Simulation summary

Experiment gives unstrained La (Fm-3m) a volume of 37.13 Å³/atom (diffraction). According to revPBE+D3(BJ), hcp La ((0001) biaxial strain, ε = -1.6%) has a volume of 35.7 Å³ per atom. Measurements on V2O5 (Pmmn) at ambient pressure find a volume of 12.65 Å³/atom (diffraction). At the optB88-vdW level, V2O5 [I4/mmm] (at 5 GPa) shows a volume of 15.0 Å³ per atom. At the PBE+U level, orthorhombic Cr2 Li1 Nd1 O6 [Pmc21] shows a volume of 10.8 Å³ per atom. At the optB88-vdW level, orthorhombic As1 K4 Li2 P1 [Amm2] ((001) biaxial strain, ε = -1.5%) shows a volume of 28.7 Å³ per atom. Experiment gives Cd1 S1 (F-43m) at ambient pressure a volume of 24.81 Å³/atom (diffraction). According to PET-MAD-S 1.6 (machine-learned potential), hexagonal Cd1 S1 [P63mc] (under 1.5 GPa pressure) has a volume of 24.8 Å³ per atom. As measured, Ti3Al (P63/mmc) has a volume of 16.72 Å³/atom (300 K, diffraction). At the DFT (PBEsol) level, D019 Ti3Al shows a volume of 16.1 Å³ per atom. At the MACE-MPA-0 (machine-learned potential) level, orthorhombic Al3 In1 Pd2 [Fmm2] shows a volume of 17.2 Å³ per atom. At the PBE+U level, orthorhombic Ba1 Lu1 O6 V2 [Cmmm] shows a volume of 12.0 Å³ per atom. According to DFT (PBE), orthorhombic Ba1 Hf2 O6 Pb1 [Amm2] (remark: doubtful) has a volume of 14.9 Å³ per atom. According to DFT (PBE), SnGeO4 [Cmmm] has a volume of 11.1 Å³ per atom. In experiments on Mn1 Rh1 (Pm-3m), the volume is 14.20 Å³/atom (diffraction). At the DFT (PBE) level, cubic Mn1 Rh1 [Pm-3m] shows a volume of 13.9 Å³ per atom. At the SevenNet-l3i5 (machine-learned potential) level, rhombohedral Al2 B2 Ba1 O7 [R32] shows a volume of 15.3 Å³ per atom. At the DFT (PBE) level, PbClI [F-43m] shows a volume of 35.8 Å³ per atom. According to DFT-LDA, orthorhombic Cu1 Sn2 Zn3 [Pmm2] ((100) biaxial strain, ε = +1.5%) has a volume of 18.5 Å³ per atom. According to DFT-LDA, monoclinic Cd1 Hg2 Te3 [C2] (under uniaxial strain of -1.5% in the [100] direction) (remark: doubtful: it relaxed to a cell whose proportions differ from the given one's by over 8%) has a volume of 29.0 Å³ per atom. At the SevenNet-0 (machine-learned potential) level, orthorhombic Fe3 Ni1 Pd1 Pt1 [Amm2] (under uniaxial strain of -1.6% in the [100] direction) shows a volume of 12.9 Å³ per atom. According to DFT (PBEsol), cubic Mn1 Ni2 Si1 [Fm-3m] has a volume of 11.1 Å³ per atom. At the PET-MAD-S 1.6 (machine-learned potential) level, hexagonal Bi1 Na6 Sb1 [P-6m2] (under uniaxial strain of +2% in the [0001] direction) shows a volume of 30.3 Å³ per atom. At the PET-OMat-S (machine-learned potential) level, trigonal Eu1 Ge1 N2 [P3m1] ((0001) biaxial strain, ε = +1%) shows a volume of 16.4 Å³ per atom. At the SevenNet-l3i5+D3(BJ) (machine-learned potential) level, tetragonal Ba1 Ca1 O6 Ti2 [P4/mmm] ((110) biaxial strain, ε = -0.8%) shows a volume of 12.0 Å³ per atom. According to PET-OMat-S (machine-learned potential), CuMgSe2 [R3m] (+2% uniaxial strain along [0001]) has a volume of 23.9 Å³ per atom. At the MACE-MPA-0 (machine-learned potential) level, tetragonal O6 Sn2 Tl1 Y1 [I-42m] shows a volume of 13.7 Å³ per atom. Experimentally, unstrained ZnS (P63mc) has a volume of 19.81 Å³/atom (diffraction). According to DFT (PBE), wurtzite ZnS [P63mc] (+1% biaxial strain in the (0001) plane) has a volume of 20.4 Å³ per atom. According to PET-OMat-S+D3(BJ) (machine-learned potential), tetragonal Al1 Cd1 In1 Te4 [I-4] (under 1 GPa pressure) has a volume of 32.0 Å³ per atom.